DFT results

[DFT-LDA] Li5CdCu4 in No. 65: theoretical VBM–CBM gap = 0.00 eV
[HSE06 hybrid DFT] FeMn4Ge3 in P4/mmm: theoretical VBM–CBM gap = 0.00 eV
[HSE06 hybrid DFT] MgIn2SnAs4 in I-42m, at 0.5 GPa (remark: without LO-TO splitting): highest optical phonon frequency at Γ = 293 cm^-1
[DFT-LDA] IrPTe in No. 198 (remark: without LO-TO splitting): highest optical phonon frequency at Γ = 397 cm^-1
[DFT-LDA] LiTiPtTl in F-43m: volume = 15.5 Å³/atom
[MS2] La3Rh2In3 in No. 189: E_f = -0.62 eV per atom
[rVV10] BaBi2Se4 in R-3m, on the lattice of BaBi2S4: lowest zone-center optical phonon frequency (negative if imaginary) = 38.28 cm^-1
[HSE06 hybrid DFT] A7 Sb, +2.25% shear strain between [1-100] and [0001]: lowest zone-center optical phonon frequency (negative if imaginary) = 126.9 cm^-1
[r2SCAN meta-GGA] VZn2Ga in No. 123: D(E) averaged from about 0.2 eV below to about 0.2 eV above E_F = 0.296 states/eV per atom, mean magnitude of the group velocity on the Fermi surface = 4.946 10⁵ m/s, Drude plasma energy ħω_p averaged over directions = 4.156 eV, bare in-plane plasma frequency ω_p,ab = 4.209 eV, ħω_p,c = 4.046 eV, ρ × λ (directional average) = 17.43 10⁻¹⁶ Ω m²
[GAM] CuC4N3 in Ima2: theoretical smallest direct gap = 2.890 eV
[MACE-MPA-0+D3(BJ) (machine-learned potential)] BaMg2Pb3S6 in C2/m: lowest zone-center optical phonon frequency (negative if imaginary) = 35.71 cm^-1
[r2SCAN meta-GGA] Sc3Cu2Al in No. 123: D(E) averaged from about 0.2 eV below to about 0.2 eV above E_F = 0.594 states/eV per atom, Drude plasma energy ħω_p averaged over directions = 4.170 eV, bare in-plane plasma frequency ω_p,ab = 4.512 eV, ħω_p,c = 3.382 eV, ρ × λ (directional average) = 12.85 10⁻¹⁶ Ω m², ab-plane ρ × λ = 11.22 10⁻¹⁶ Ω m²
[HSE06 hybrid DFT] InGa5Sb6 in No. 146: theoretical smallest direct gap = 0.506 eV
[r2SCAN meta-GGA] A15 V3Sn in No. 223, -1% uniaxial strain along [110]: volume = 15.0 Å³/atom; vs experiment: unstrained V3Sn (Pm-3n): volume 15.39 Å³/atom (diffraction)
[HSE06 hybrid DFT] HfTaNb in No. 107: θ_D^el = 257.0 K; vs experiment: HfTaNb (alloy, Im-3m): Debye temperature 189 K (calorimetric, relaxation calorimetry)
[r2SCAN+rVV10] Sc4PdNi2Cu in No. 166, +1% biaxial strain in the (10-10) plane, other dimensions held: theoretical VBM–CBM gap = 0.00 eV